{"compound": "As2S2Te", "space_group": "#109", "system": "with the lattice vectors of Sb2S2Te", "method": "HSE06@PBE", "calculated VBM–CBM gap [eV]": 1.8}
{"compound": "vacancy-ordered double perovskite cesium hexaiodostannate", "system": "ε_biax = -2% in the (001) plane", "method": "WC", "average volume per atom [Å³/atom]": 40, "experiment": "unstrained Cs2SnI6 (Fm-3m): volume 43.67 Å³/atom (293 K, diffraction)"}
{"compound": "Sn3Ge2Si", "space_group": "#8", "system": "uniaxial [100] strain of -2.4%", "method": "GFN1-xTB (tight binding)", "total energy per atom referenced to zero strain [meV atom⁻¹]": 3.634, "axial stress under uniaxial loading (tensile positive) [GPa]": -1.695}
{"compound": "RuVO4", "space_group": "#65", "system": "ε_biax = +2% in the (001) plane", "method": "DFT (r2SCAN)", "near-Fermi-level density of states (DOS, window half-width ≈ 0.2 eV) [states/eV per atom]": 0.533}
{"compound": "Bi2Na3PS6", "space_group": "#164", "method": "MACE-MPA-0 (machine-learned potential)", "G_Hill [GPa]": 25.99, "Hill-averaged Young's modulus [GPa]": 64.33, "elastic stiffness constant C11 [GPa]": 87.40, "elastic stiffness constant C12 [GPa]": 26.18, "elastic stiffness constant C13 [GPa]": 22.45, "elastic stiffness constant C33 [GPa]": 58.61}
{"compound": "W2CsC6", "space_group": "#227", "method": "DFT-PBEsol", "remark": "doubtful: the average over energy may be far from the value at the Fermi level itself, and can even change the other way", "near-Fermi-level density of states (DOS, window half-width ≈ 0.4 eV) [states/eV per atom]": 0.265}
{"compound": "Ga2InScO6", "space_group": "#8", "method": "MACE-MPA-0 (machine-learned potential)", "formation energy [eV atom⁻¹]": -2.3}
{"compound": "Al2YLuO6", "space_group": "#123", "method": "revPBE", "hole effective mass (harmonic mean over directions) [m0]": 0.747}
{"compound": "hexagonal boron nitride", "system": "uniaxial [11-20] strain of +1.6%", "method": "DFT (LDA)", "electron effective mass m* [m0]": 0.44}
{"compound": "NbAlBa3O7", "space_group": "#107", "method": "DFT-PBEsol", "formation energy [eV atom⁻¹]": -2.9}
{"compound": "InGaSb2", "space_group": "#156", "system": "ε_biax = -1% in the (0001) plane", "method": "DFT (LDA)", "near-Fermi-level density of states (DOS, window half-width ≈ 0.2 eV) [states/eV per atom]": 0.028, "total energy per atom referenced to zero strain [meV atom⁻¹]": 2.153, "mean in-plane stress (negative in compression) [GPa]": -1.120}
{"compound": "Pt3IrSi4", "space_group": "#6", "method": "DFT-PBE", "formation energy [eV atom⁻¹]": -0.7}
{"compound": "GaS (gallium(II) sulfide)", "system": "2D sheet", "method": "r2SCAN+SOC", "ionization energy [eV]": 6.4}
{"compound": "InN (indium(III) nitride)", "system": "ε_biax = -0.75% in the (0001) plane", "method": "PET-OMat-S+D3(BJ) (machine-learned potential)", "total energy per atom referenced to zero strain [meV atom⁻¹]": 1.327, "mean in-plane stress (negative in compression) [GPa]": -1.818}
{"compound": "PdCo", "space_group": "#65", "system": "uniaxial [001] strain of -1%", "method": "EAM (force field)", "average volume per atom [Å³/atom]": 13}
{"compound": "ZrTiO4", "space_group": "Cmmm", "system": "-0.8% biaxial strain in the (100) plane", "method": "DFT-PBEsol", "d_max from Ti to its first coordination shell [Å]": 1.977, "ε⊥ (normal to the (100) plane) [%]": 0.384}